Computed values

crystal; symmetry; method; result; lab value
marcasite FeS2; Pnnm; DFT (PBE); V/N 13.6 Å3/atom; volume = 13.61 Å³/atom (diffraction)
BaCuTeF; P4/nmm, #129; HSE06 hybrid DFT; "theoretical minimum direct band gap 2.01 eV; density ρ 6.20 g cm⁻³; formation energy with respect to competing phases -25 meV atom⁻¹"; band gap = 2.3 eV
Al2SiO2N2; P2_1/m, #11; DFT (PBE); "density ρ 2.97 g cm⁻³; formation energy with respect to competing phases 45 meV atom⁻¹; atomisation energy per atom 6.02 eV atom⁻¹"; Al2SiO2N2 (phase not stated): density = 3.1 g/cm³
NaFePO4; Pnma; HSE06 hybrid DFT; "spin-alignment-induced bandgap narrowing in HSE06 0.00 eV; Eg (HSE06, FM) 3.99 eV"; -
Sr5Fe2MoO12; R3; r2SCAN+U; V/N 13.5 Å3/atom; -
AgCrF3; C2/c, #15; r2SCAN+U; theoretical energy band gap 0.27 eV; -
KMnCrF6; P4/nmm, #129; DFT (PBE); "density ρ 3.22 g cm⁻³; formation energy with respect to competing phases -10 meV atom⁻¹; atomisation energy per atom 4.39 eV atom⁻¹"; KMnCrF6 (tetragonal): density = 3.377 g/cm³ (X-ray density)
Li2Mn3O(BO3)2; Cc, #9; r2SCAN meta-GGA; magnetization M 0.36 μ_B/atom; -
elpasolite K2NaInF6; -; DD-r2SCANH with spin-orbit coupling; DD-r2SCANH minimum direct gap minus fundamental gap 0.00 eV; -
MgMnO2(OH)2; C2/c, #15; DFT (PBE); "density ρ 3.30 g cm⁻³; formation energy with respect to competing phases -15 meV atom⁻¹; atomisation energy per atom 4.55 eV atom⁻¹"; -
kesterite-type copper zinc silicon sulfide; -; HSE06 hybrid DFT; theoretical energy band gap 2.99 eV; Cu2ZnSiS4 (wurtz-stannite, Pmn21): band gap = 3.1 eV (indirect, E parallel to c, extrapolated to 0 K)
B3O3N; P6_3/m, #176; DFT (PBE); "density ρ 3.22 g cm⁻³; formation energy with respect to competing phases 226 meV atom⁻¹; atomisation energy per atom 6.59 eV atom⁻¹"; -
HfAl3C3; P6_3/mmc, #194; DFT (PBE); magnetization M 0.00 μ_B/atom; -
Co4Fe5Ge3O16; C2, #5; HSE06 hybrid DFT; V/N 10.5 Å3/atom; -
CaScIrO6; P2_1, #4; r2SCAN+rVV10; "density ρ 5.43 g cm⁻³; formation energy with respect to competing phases 108 meV atom⁻¹; atomisation energy per atom 5.57 eV atom⁻¹; DOS at the Fermi level 0.40 per eV per atom"; -
B3Se2S3I4; P2/m; HSE06 hybrid DFT; theoretical minimum direct band gap 1.25 eV; -
FePd2Cu; I4/mmm, #139; r2SCAN meta-GGA; "largest atomic magnetic moment 3.46 μB; μ_0M_s 0.86 T; magnitude of the spin polarisation P at the Fermi energy 46 %; energy advantage of parallel spin alignment over the best alternative arrangement 83 meV per magnetic atom"; -
barium monoferrite; P31m, #157; r2SCAN+U; theoretical minimum direct band gap 3.68 eV; -
Bi2CdSe4; C2/m, #12; r2SCAN+rVV10; "shear modulus 15.6 GPa; Young's modulus (Y) 41 GPa"; -
Ba2YInSe5; Cmc2_1, #36; HSE06 hybrid DFT; theoretical energy band gap 2.08 eV; band gap = 2.31 eV (powder, diffuse reflectance)
Cu3BS3; R-3, #148; HSE06 hybrid DFT; enthalpy of formation -0.33 eV atom⁻¹; -
potassium ferrite; C2, #5; r2SCAN+U; "largest atomic magnetic moment 3.67 μB; μ_0M_s 0.00 T; energy advantage of parallel spin alignment over the best alternative arrangement -273 meV per magnetic atom"; KFeO2 (Pbca): ordered moment = 3.91 μB (for Fe)
CaSnF6; Fm-3m, #225; DFT (PBE); enthalpy of formation -3.06 eV atom⁻¹; -
europium oxysulfate; C2/c, #15; DFT (PBEsol); theoretical gap between the non-4f bands in the Hubbard-I approximation 5.3 eV; -
FePSe3; R-3, #148; r2SCAN+rVV10; enthalpy of formation -0.26 eV atom⁻¹; -
La(OH)3·H2O; Cm; r2SCAN+D4; "density ρ 3.60 g cm⁻³; formation energy with respect to competing phases 66 meV atom⁻¹"; -
Li6Ni13Si6O32; C2/m; r2SCAN+U; DOS at the Fermi level 0.28 per eV per atom; -
Li3MnSb2; Ibam; r2SCAN meta-GGA; "largest atomic magnetic moment 4.02 μB; μ_0M_s 0.37 T; magnitude of the spin polarisation P at the Fermi energy 100 %; energy advantage of parallel spin alignment over the best alternative arrangement 33 meV per magnetic atom"; -
LiPt2Sn; Fm-3m, #225; r2SCAN meta-GGA; enthalpy of formation -0.61 eV atom⁻¹; -
AgCl3; C2, #5; DFT (PBE); "density ρ 2.84 g cm⁻³; formation energy with respect to competing phases 31 meV atom⁻¹; atomisation energy per atom 1.96 eV atom⁻¹"; -
Hf6CoGa2; P-62m, #189; DFT (PBE); bulk modulus K 120 GPa; -
Cd2SI2; P3m1; r2SCAN+D3; magnetization M 0.00 μ_B/atom; -